When the AlBe$_4$CuO$_6$ (11$\bar{2}$2) surface [No. 194] is calculated with PBEsol, the surface energy is 1.79 J/m2.
We ran r2SCAN on the (010) surface plane of BaTi$_2$O$_5$ (barium dititanate) [No. 5] and found that its surface energy is 0.94 J/m2.
When Ti$_7$Gd$_8$O$_{24}$ [No. 2] is calculated with r2SCAN, the density is 7.05 g/cm³, the energy above competing phases is 23 meV/atom and the cohesive energy is 6.95 eV/atom.
When Ta$_2$LaNaO$_7$ [No. 74] is calculated with PBEsol, the magnetic moment is 0.00 μB/atom.
We ran HSE06 on Y$_2$O$_4$ [No. 12] and found that its calculated band gap is 5.05 eV.
When the (111) surface of famatinite Cu3SbS4 [I-42m] is calculated with r2SCAN, the surface energy is 0.34 J/m2.
We ran r2SCAN on the (112) surface of LiNiSn [Pnma] (no spin) and found that its surface energy is 0.98 J/m2.
We ran r2SCAN on LiGeNbO$_5$ [No. 62] and found that its volume is 12.2 Å³/atom. In the lab, it shows a volume of 12.18 Å³/atom (diffraction).
When the (100) surface plane of Pb$_2$O$_3$ (lead sesquioxide) [No. 14] is calculated with r2SCAN, the ionization potential is 5.66 eV.
We ran r2SCAN+U on the (20$\bar{1}$) surface plane of Ca$_3$V$_2$O$_8$ (calcium orthovanadate) [No. 12] and found that its ionization potential is 5.50 eV.
When Y$_3$SbO$_7$ [No. 63] is calculated with r2SCAN, the formation energy is -3.25 eV/atom.
When Cs10Ge4Te3 [R3m] is calculated with r2SCAN+rVV10, the shear modulus is 5 GPa and the Young's modulus is 13 GPa.
When the (001) surface of Cd7Zn2S8Cl2 [P-4m2] is calculated with band alignment in G0W0 (on r2SCAN's bands), the ionisation energy by G0W0 at the most stable face is 8.11 eV and the electron affinity by G0W0 is 5.35 eV.
We ran r2SCAN+rVV10 on LiTlBa$_2$Mg$_4$Mo$_2$O$_{24}$P$_4$ [No. 146] and found that its magnetic moment is 0.00 μB/atom.
We ran r2SCAN on the (310) surface of MoN [Pm-3m] and found that its work function is 4.04 eV. When MoN (phase not stated) is measured, the work function is 5.33 eV (capacitor top electrode material).
When Ta2Ru3 [I4/mmm] is calculated with r2SCAN, the volume is 15.6 Å³/atom.